Simulation summary

r2SCAN predicts that monoclinic Mg2Al3Si5 in Pm has a theoretical band gap of 0.00 eV. PBEsol predicts that hexagonal V3GaB8 in P-6m2 has a net moment of 0.00 μB/atom. the Boltzmann equation for a metal (r2SCAN, scaled by Ziman's formula, with PBEsol's spin-orbit correction) gives mitrofanovite Pt3Te4 in R-3m (spin-orbit: if heavy) a phonon-limited resistivity at 77 K by Ziman's formula in r2SCAN, with any correction for spin-orbit coupling of 4.56 μΩ cm. DD-r2SCANH with spin-orbit coupling gives tetragonal ZnBe3Te4 in I-42m a theoretical band gap of 2.74 eV. r2SCAN+U predicts that tetragonal YNi2InO7(100) surface in P4_122 (spin-unpolarized) (remark: may be polar) has a surface energy of 1.70 J/m2. r2SCAN gives hexagonal KC6 in P6/mmm (spin-orbit: if heavy) a logarithmic mean energy of the phonons that couple in r2SCAN, with any correction for spin-orbit coupling of 45.9 meV, a London penetration depth without defects in r2SCAN, with any correction for spin-orbit coupling of 50 nm, a coherence length without defects in r2SCAN, with any correction for spin-orbit coupling of 86 nm, a spread of the superconducting gap over the Fermi surface in r2SCAN, with any correction for spin-orbit coupling of 58 % and a product of λ and the phonons' mean square energy in r2SCAN, with any correction for spin-orbit coupling of 6551 meV². r2SCAN+rVV10 gives cubic Ru2ZrGe in Fm-3m a shear modulus of 110 GPa and a Young's modulus of 284 GPa. LDA predicts that monoclinic Ba3P in C2/m has a theoretical band gap of 0.00 eV. r2SCAN gives triclinic Mg2Zr7O16(1-10) surface in P-1 a surface energy of 0.92 J/m2. r2SCAN+rVV10, from the optical spectrum gives orthorhombic Na2SnBi3 in Pmn2_1 a plasma energy of the free electrons of 3.26 eV. r2SCAN+rVV10 predicts that D024 ZrPd3 has a volume of 15.8 Å³/atom. Experimentally, it has a volume of 15.74 Å³/atom (diffraction). rev-vdW-DF2 predicts that rhombohedral CaYC in R3m has an energy of formation of -0.12 eV/atom. HSE06 predicts that orthorhombic TlCuHfTe3 in Pnma has a theoretical band gap of 0.69 eV. HSE06 predicts that monoclinic Ca3MgB8O16 in P2_1 has a theoretical least direct gap of 8.44 eV. phonons at Γ and the response to a field (r2SCAN) predicts that rhombohedral Bi6TeO12 in R-3 (temperature: 900, bands: hse06, carriers: electrons, doping: 19) has a static permittivity, as AMSET was given it of 25.9 and a polar phonon's effective energy of 50 meV. PBEsol predicts that cubic ScRu2Sb in Fm-3m has a volume of 15.7 Å³/atom.